r2SCAN+U run on Co2 Cr1 Li1 O4 (space group #1) finished: site magnetic moment (max.) = 2.59 μB, μ_0M = 0.95 T, energetic preference for ferromagnetism over the lowest-lying alternative ordering = -19 meV per magnetic atom
r2SCANh run on Ba2 O6 Po1 Sn1 (space group #87) finished: net magnetization = 0.00 μB/atom
r2SCAN+U run on CrVO3 (space group R32) finished: site magnetic moment (max.) = 2.38 μB, μ_0M = 0.00 T, energetic preference for ferromagnetism over the lowest-lying alternative ordering = -34.6 meV per magnetic atom
r²SCAN run on Al7 Mn8 Si9 (space group #99) finished: atomic volume = 11.8 Å³ per atom
r2SCAN+U run on LuCrO3 (space group Pnma) finished: atomic volume = 10.6 Å³ per atom
r²SCAN run on K2Al5Sb3O16 (space group P1) finished: atomic volume = 11.2 Å³ per atom
r²SCAN run on T-YTaO4 (space group I41/a) finished: atomic volume = 12.3 Å³ per atom; vs measured: YTaO4 (P2/c): volume = 12.22 Å³/atom (diffraction)
r²SCAN run on Gd4 Li1 N3 O2 (space group #12) finished: site magnetic moment (max.) = 6.86 μB, μ_0M = 0.00 T, energetic preference for ferromagnetism over the lowest-lying alternative ordering = -2 meV per magnetic atom
r2SCAN+rVV10 run on bismuth oxyiodide (space group #63) finished: D_calc = 7.51 g/cc, signed distance to the hull of all other phases (positive above) = 14 meV/atom, E_coh = 3.37 eV atom⁻¹; vs measured: BiOI (P4/nmm): density = 7.922 g/cm³
r²SCAN run on B3 Mo1 Ti1 (space group #63) finished: atomic volume = 9.2 Å³ per atom
HSE run on C2 N2 Ni1 (space group #12) finished: calculated E_g = 3.40 eV; vs measured: C2 N2 Ni1 (I41/amd): band gap = 2.0 eV (powder, diffuse reflectance edge)
GGA-PBE run on Al1 C1 Ti3 (space group #221) finished: compression modulus = 154 GPa; vs measured: bulk modulus = 140.4 GPa (powder)
r²SCAN run on CaZrAsN (space group P4/nmm) finished: net magnetization = 0.00 μB/atom
r2SCAN+U run on Ge1 Mn1 Ni1 O4 (space group #74) finished: atomic volume = 10.6 Å³ per atom
r²SCAN run on Gd1 Ir1 Pb1 (space group #189) finished: atomic volume = 22.3 Å³ per atom
r²SCAN run on BaHg2Sn2 (space group P63/mmc) finished: E_form = -0.39 eV atom⁻¹